Computed values

compound & symmetry & theory & remark & theoretical band gap Eg [eV] & experiment \\
\hline
SiAs2Se5 & P-1 & r2SCAN+rVV10 & - & 1.1 & - \\
Fe4Rh3Pt & I4/mmm & r²SCAN & - & 0.0 & - \\
Ga(HF2)F2 & P21/c & r2SCAN+rVV10 & - & 6.9 & - \\
ZnMo2O7 & P1 & HSE06 & - & 3.6 & - \\
Fe2GaO4 & P41 & r2SCAN+U & - & 1.0 & - \\
tetragonal LiErO2 & - & DD-RSH-CAM & 4f levels left out & 7.6 & - \\
Ta2O5 & I41/amd & r²SCAN & - & 2.8 & Ta2O5 (phase not stated): band gap = 4.2 eV (300 K) \\
BaNi6Cr6GeO18 & R-3 & HSE06 & - & 3.8 & - \\
BaNb2Co2As4 & Pmna & r2SCAN+rVV10 & - & 0.0 & - \\
CaHf2TaO6 & Immm & r2SCANh & - & 1.9 & - \\
SmBiMoO5 & C2/m & r2SCAN+rVV10 & 4f levels left out & 0.1 & - \\
HfAsTe & Immm & r2SCAN+rVV10 & - & 0.0 & - \\
ZrTcO4 & I-4m2 & HSE06 & - & 2.6 & - \\
Na2Li2Mn2P2S & I4mm & r²SCAN & - & 0.8 & - \\
PbMg2O4 & Imma & HSE06 & - & 1.7 & - \\
Co2MnSiO6 & P-1 & r2SCAN+U & - & 1.2 & - \\
CoGeNS2 & Pnma & r2SCAN+rVV10 & - & 0.1 & - \\
BiCuVO6 & P-1 & r2SCAN+rVV10 & - & 0.5 & - \\
cubic SrF2 & Fm-3m & HSE06 & - & 9.0 & - \\
AgCrS2 & P63mc & HSE06 & - & 2.0 & - \\
Ag2OF & P-3m1 & r²SCAN & - & 0.0 & - \\
HgBH3Te & Pnma & HSE06 & - & 3.2 & - \\
Ge3N4 & Pnma & r²SCAN & - & 2.4 & - \\
TiO2 & I-42d & HSE06 & - & 5.1 & TiO2 (anatase, I41/amd): band gap = 3.2 eV \\
KSiNH4F14 & P1 & HSE06 & - & 6.9 & - \\
glaserite-type K1.5Na0.5SeO4 & - & HSE06 & - & 6.0 & - \\
Sr2CuNiCoFeN4 & P1 & r²SCAN & - & 0.0 & - \\
Sn2SbO6 & C2 & r2SCAN+rVV10 & - & 1.4 & - \\
GaReI6 & P-1 & r2SCAN+rVV10 & - & 1.1 & - \\
P2O2Te & P1 & r2SCAN+rVV10 & - & 0.3 & - \\
Lu2Cd(NO3)8 & I-4 & HSE06 & - & 5.5 & - \\
Ca2SiO4 & P4/mmm & DD-r2SCANH & - & 6.8 & - \\